We ran HSE06@PBE on RbO (P63/mmc) and found that its computed smallest direct gap is 4.240 eV.

We ran PBEsol on KLaS2 (potassium lanthanum sulfide) (R-3m, no. 166) (pressurized to 3 GPa) and found that its lowest optical phonon at the zone centre (negative if imaginary) is 113.7 cm⁻¹, its mean lattice thermal conductivity at 300 K is 5.780 W/(m K), its lattice thermal conductivity across the c axis at 300 K is 6.791 W/(m K), its lattice thermal conductivity along the c axis at 300 K is 3.758 W/(m K) and its mean lattice thermal conductivity at 300 K with a single isotope of each element is 5.815 W/(m K).

When antifluorite sodium monosulfide (pressurized to 4 GPa) is calculated with PBEsol, the mean electron mass is 0.29 electron masses.

When InAl3N4 (P3m1, no. 156) is calculated with r²SCAN, the volume is 11.6 Å³ per atom.

When chalcopyrite CGSe is calculated with PBEsol, the bulk modulus is 71 GPa. Measurements on CuGaSe2 (I-42d) find a bulk modulus of 71 GPa (chalcopyrite).

When MgCN2 (R-3m) is calculated with HSEsol, the computed band gap is 5.02 eV.

When LaOCl (lanthanum oxide chloride) (P4/nmm, no. 129) (pressurized to 4.5 GPa) is calculated with PBEsol+D3, the volume is 17.8 Å³ per atom. Measurements on LaOCl (P4/nmm) at ambient pressure find a volume of 19.47 Å³/atom (293 K, diffraction).

We ran PBE on wurtzite InN (P63mc) and found that its volume is 16.0 Å³ per atom. Experiment gives it a volume of 15.39 Å³/atom (diffraction).

When hexagonal La2O2S (P-3m1) (at 4 GPa) is calculated with LDA, the computed smallest direct gap is 3.200 eV.

We ran r²SCAN on AuAg2Sn (P-6m2, no. 187) and found that its lowest optical phonon at the zone centre (negative if imaginary) is 39.89 cm⁻¹ and its electrons' mean free path at 300 K is 6.638 nm.

We ran PET-OMat-S (machine-learned potential) on hexagonal InGaO3 ([0001] axis strained uniaxially by +0.8%) and found that its lowest optical phonon at the zone centre (negative if imaginary) is 80.54 cm⁻¹, its mean lattice thermal conductivity at 300 K is 16.40 W/(m K), its lattice thermal conductivity across the c axis at 300 K is 18.07 W/(m K), its lattice thermal conductivity along the c axis at 300 K is 13.07 W/(m K) and its mean lattice thermal conductivity at 300 K with a single isotope of each element is 16.47 W/(m K).

When Na2Te (Fm-3m) is calculated with r²SCAN+D3(BJ), the hole mass (harmonic mean over directions) is 0.727 m_e.